First-principles data

With r2SCAN+rVV10, we obtain for orthorhombic Fe2Co3PtNi2 (Cmmm) (remark: doubtful: it includes the strain energy of another functional's geometry) a heat of formation of -0.13 eV/atom.

With LAK, we obtain for monoclinic BeAs2 (C2/c) (remark: doubtful: it includes the strain energy of another functional's geometry) a heat of formation of -0.21 eV/atom.

With GGA-PBEsol, we obtain for Zr12Al5InN6 (P-62m) a heat of formation of -1.22 eV/atom.

Calculations on Mg2Si (P4/nmm) with r2SCAN+rVV10 (remark: doubtful: it includes the strain energy of another functional's geometry) yield a heat of formation of -0.08 eV/atom. In the lab, Mg2Si (Fm-3m) shows a formation enthalpy of -67 kJ/mol.

With GGA-PBEsol, we obtain for MgMnBi2S4Br2 (C2/m) (remark: not the ground state) a heat of formation of -0.81 eV/atom.

Calculations on tetragonal YMn2B2 (I4/mmm) with r2SCAN-L (remark: doubtful: it includes the strain energy of another functional's geometry) yield a heat of formation of -0.39 eV/atom.

With SevenNet-0 (machine-learned potential), we obtain for monoclinic CrZn4Ir4 (Cm) a heat of formation of -0.16 eV/atom.

Calculations on CrNbCN (R3m) with r²SCAN yield a heat of formation of -0.66 eV/atom.

With LDA, we obtain for cubic Li4V4Os4Sn3Pb (P-43m) (remark: doubtful: it includes the strain energy of another functional's geometry) a heat of formation of -0.10 eV/atom.

Calculations on orthorhombic Fr3RbCu3Ag (Fmmm) with PET-MAD-S 1.6 (machine-learned potential) yield a heat of formation of 0.50 eV/atom.

With LDA, we obtain for trigonal CsInVCl6 (P312) (remark: not the ground state; doubtful: it includes the strain energy of another functional's geometry) a heat of formation of -1.55 eV/atom.

With rev-vdW-DF2, we obtain for tetragonal SrCaMg8Ge6 (I4/mmm) (remark: doubtful: it includes the strain energy of another functional's geometry) a heat of formation of -0.32 eV/atom.

Calculations on monoclinic Ag4Si2Te5Se (Cm) with r²SCAN yield a heat of formation of -0.10 eV/atom.

Calculations on monoclinic Sr4P2ClBr (P2/m) with PET-OMAD-S (machine-learned potential) yield a heat of formation of -1.67 eV/atom.

With PBEsol+D3, we obtain for KNaSrCaBr6 (R3) a heat of formation of -2.29 eV/atom.

Calculations on tetragonal GaAl2AsSb2 (I-4m2) with PET-OMAD-S+D3(BJ) (machine-learned potential) yield a heat of formation of -0.13 eV/atom.